Calculated properties

With PET-OMat-S (machine-learned potential), we obtain for orthorhombic Cd3 Mg1 S1 Te3 [Amm2] (remark: without LO-TO splitting) a highest-frequency Γ mode without LO–TO splitting of 262 1/cm. Calculations on monoclinic Al1 Pd5 [C2/m] with PET-MAD-S 1.6 (machine-learned potential) (remark: without LO-TO splitting) yield a highest-frequency Γ mode without LO–TO splitting of 235 1/cm. With r²SCAN, we obtain for orthorhombic Ga1 In1 P1 Sb1 [Pmm2] (remark: without LO-TO splitting) a highest-frequency Γ mode without LO–TO splitting of 304 1/cm. In experiments on unstrained WSe2 (P63/mmc), the highest zone-centre phonon is 310 cm⁻¹ (resonant Raman scattering). With GFN1-xTB (tight binding), we obtain for 2H-WSe2 [P63/mmc] (+2.25% shear strain between [1-100] and [11-20]) (remark: without LO-TO splitting) a highest-frequency Γ mode without LO–TO splitting of 311 1/cm. With GGA-PBEsol, we obtain for orthorhombic Lu1 Mg5 Pd3 Zn3 [Imm2] (remark: without LO-TO splitting) a highest-frequency Γ mode without LO–TO splitting of 276 1/cm. With HSE, we obtain for Fe2PbO4 spinel (remark: not the ground state; without LO-TO splitting) a highest-frequency Γ mode without LO–TO splitting of 641 1/cm. Measurements on unstrained CuO (monoclinic (tenorite), C2/c) find a highest zone-centre phonon of 625 cm⁻¹ (powder, 300 K, Raman spectroscopy). Calculations on CuO [P42/mmc] (-2.4% uniaxial strain along [100], other dimensions held) with HSE (remark: without LO-TO splitting) yield a highest-frequency Γ mode without LO–TO splitting of 538 1/cm. Calculations on monoclinic Au1 Cs2 H6 Sc1 [Cm] with HSE (remark: without LO-TO splitting) yield a highest-frequency Γ mode without LO–TO splitting of 1945 1/cm. As measured, unstrained CaO (Fm-3m) has a highest zone-centre phonon of 295 cm⁻¹ (infrared dielectric response). Calculations on rocksalt CaO [Fm-3m] (+1.6% isotropic strain within the (111) plane) with r²SCAN+D3(BJ)-ATM (remark: without LO-TO splitting) yield a highest-frequency Γ mode without LO–TO splitting of 275 1/cm. Calculations on cubic Mn7 Pd1 [Im-3m] with HSE (remark: without LO-TO splitting) yield a highest-frequency Γ mode without LO–TO splitting of 239 1/cm. Calculations on cubic Co1 La3 Sn1 [Pm-3m] ((111) biaxial strain, ε∥ = +1.6%, ε⊥ = 0) with r²SCAN (remark: without LO-TO splitting) yield a highest-frequency Γ mode without LO–TO splitting of 117 1/cm. Calculations on Cu3O [P-31m] with SevenNet-l3i5 (machine-learned potential) (remark: doubtful: it relaxed to a cell whose proportions differ from the given one's by over 8%; without LO-TO splitting) yield a highest-frequency Γ mode without LO–TO splitting of 353 1/cm. With GGA-PBEsol, we obtain for orthorhombic Ge2 Pd3 Pt1 Si2 [Amm2] (remark: without LO-TO splitting) a highest-frequency Γ mode without LO–TO splitting of 328 1/cm. Calculations on tetragonal Ca1 Si1 Zn1 [P4/nmm] with LDA (remark: without LO-TO splitting) yield a highest-frequency Γ mode without LO–TO splitting of 290 1/cm. Calculations on tetragonal Al1 Cu1 Pd2 [I4/mmm] with r²SCAN (remark: without LO-TO splitting) yield a highest-frequency Γ mode without LO–TO splitting of 275 1/cm. With HSE, we obtain for tetragonal Nb1 Ru1 Ta2 [P4/mmm] (remark: without LO-TO splitting) a highest-frequency Γ mode without LO–TO splitting of 258 1/cm. With EAM (force field), we obtain for trigonal Ag1 Al5 [P-3m1] (remark: without LO-TO splitting) a highest-frequency Γ mode without LO–TO splitting of 298 1/cm. Calculations on tetragonal Ca1 H6 Mg2 [P4/mmm] (+2.4% isotropic strain within the (110) plane) with r²SCAN+D3(BJ)-ATM (remark: without LO-TO splitting) yield a highest-frequency Γ mode without LO–TO splitting of 1672 1/cm. Calculations on rhombohedral Ca2 N4 Se1 Sr6 [R3m] (-0.8% isotropic strain within the (0001) plane) with GGA-PBEsol (remark: without LO-TO splitting) yield a highest-frequency Γ mode without LO–TO splitting of 446 1/cm. Calculations on triclinic Se3 Si1 Tl2 [P-1] (-0.8% isotropic strain within the (001) plane) with r²SCAN (remark: without LO-TO splitting) yield a highest-frequency Γ mode without LO–TO splitting of 456 1/cm. With GGA-PBEsol, we obtain for trigonal As3 In6 N1 P2 [P3m1] (-1% isotropic strain within the (0001) plane) (remark: without LO-TO splitting) a highest-frequency Γ mode without LO–TO splitting of 491 1/cm. Calculations on monoclinic Ca2 La1 O6 Ta1 [C2/m] with SevenNet-0 (machine-learned potential) (remark: without LO-TO splitting) yield a highest-frequency Γ mode without LO–TO splitting of 734 1/cm. Calculations on CsKHgF6 [P3m1] (on the lattice of CsRbHgF6) with PET-MAD-S 1.6 (machine-learned potential) (remark: without LO-TO splitting) yield a highest-frequency Γ mode without LO–TO splitting of 454 1/cm. Calculations on orthorhombic Ca4 O1 S3 [Pmn2_1] ([100], [010] shear strain component = +2.4%) with PET-MAD-S 1.6 (machine-learned potential) (remark: without LO-TO splitting) yield a highest-frequency Γ mode without LO–TO splitting of 375 1/cm. With GGA-PBEsol, we obtain for trigonal Pb2 S1 Sn1 Te2 [P3m1] (+1.6% isotropic strain within the (0001) plane) (remark: without LO-TO splitting) a highest-frequency Γ mode without LO–TO splitting of 171 1/cm. Calculations on orthorhombic In2 Mn3 Ti6 Tl1 [Cmmm] with GGA-PBEsol (remark: without LO-TO splitting) yield a highest-frequency Γ mode without LO–TO splitting of 304 1/cm. With HSE, we obtain for Sc2IrAg [P4/mmm] (remark: without LO-TO splitting) a highest-frequency Γ mode without LO–TO splitting of 271 1/cm. With optB88-vdW, we obtain for NbRu2Al [Fm-3m] (remark: without LO-TO splitting) a highest-frequency Γ mode without LO–TO splitting of 286 1/cm. Calculations on tetragonal As2 Ba1 Cr1 Ni1 [I-4m2] (+1.2% isotropic strain within the (100) plane) with PET-OMat-S (machine-learned potential) (remark: without LO-TO splitting) yield a highest-frequency Γ mode without LO–TO splitting of 274 1/cm. Calculations on orthorhombic Hg4 S4 Te1 Zn1 [Imm2] with r²SCAN (remark: without LO-TO splitting) yield a highest-frequency Γ mode without LO–TO splitting of 269 1/cm. Calculations on orthorhombic Ga1 Nb1 [Cmcm] with HSEsol (remark: without LO-TO splitting) yield a highest-frequency Γ mode without LO–TO splitting of 312 1/cm. With GGA-PBEsol, we obtain for Ni3SnN [Pm-3m] (remark: without LO-TO splitting) a highest-frequency Γ mode without LO–TO splitting of 507 1/cm.